Simulation summary

Compound, Space group, Case, Theory, Result, experimental value
Al2NAs, No. 51, on the lattice of Al2NP, r2SCAN+D3(BJ), "calculated direct gap E_g,dir 0.464 eV", -
C2I4O2Pt2, C2/c, "+1.6% biaxial strain in the (010) plane, other dimensions held", rev-vdW-DF2, "calculated direct gap E_g,dir 1.555 eV", -
ordered AgZnAl0.5Ga0.5Se3, No. 1, -4.5% uniaxial strain along [010], HSE06, "calculated direct gap E_g,dir 1.382 eV; directional harmonic mean hole mass ⟨1/m_h*⟩⁻¹ 0.789 m_e; strain energy 9.790 meV per atom; uniaxial stress σ (positive in tension) -2.720 GPa", -
Cs2Te5, No. 12, -, r2SCAN, "calculated direct gap E_g,dir 0.951 eV", -
NO2, No. 14, -, rev-vdW-DF2, "calculated direct gap E_g,dir 2.569 eV", -
PtSnSe3, C2/m, +5.4% shear strain between [100] and [010], GLLB-SC, "calculated direct gap E_g,dir 1.591 eV", -
SrCa3Po4, Pm-3m, -, r2SCAN, "calculated direct gap E_g,dir 1.863 eV", -
C6H8N2O2, No. 14, at 4.5 GPa, vdW-DF-cx, "calculated direct gap E_g,dir 2.132 eV", -
fcc Ar, Fm-3m, -, HSE03, "calculated direct gap E_g,dir 9.883 eV; directional harmonic mean hole mass ⟨1/m_h*⟩⁻¹ 3.654 m_e", "band gap 14.17 eV (solid, Wannier exciton series limit, exciton absorption spectra)"
ordered Hf0.75Ti0.25S2, No. 166, -, DD-PBE0, "calculated direct gap E_g,dir 1.102 eV", -
SbGaO3, No. 99, -, HSE06+D3, "calculated direct gap E_g,dir 3.250 eV; directional harmonic mean hole mass ⟨1/m_h*⟩⁻¹ 0.545 m_e", -
Ga2Al3BN6, No. 146, -, HSE06, "calculated direct gap E_g,dir 4.732 eV", -
β-Y2NCl3, No. 12, "+2.4% uniaxial strain along [010], other dimensions held", HSE06, "calculated direct gap E_g,dir 3.789 eV", -
B1 SrO, -, -, HSE06, "calculated direct gap E_g,dir 4.882 eV; directional harmonic mean hole mass ⟨1/m_h*⟩⁻¹ 0.843 m_e", "smallest direct gap 5.79 eV (NaCl structure, 2 K, at X)"
Se3Te2, No. 9, +2.4% biaxial strain in the (001) plane, DD-r2SCANH, "calculated direct gap E_g,dir 1.703 eV", "Te0.4Se0.6 (alloy, P3121): band gap 1.25 eV (film, transmittance and reflectance)"
BaLaO6I, No. 149, -, r2SCAN, "calculated direct gap E_g,dir 2.797 eV", -